| Compound | Symmetry | Functional | Volume [Å^3/atom] | measured |
|---|---|---|---|---|
| ZrOS | P213 | MACE-MPA-0 (machine-learned potential) | 16 | volume 15.40 Å³/atom (diffraction) |
| ordered Cd0.5Zn0.5S | R3m | PBE+D3(BJ) | 23 | - |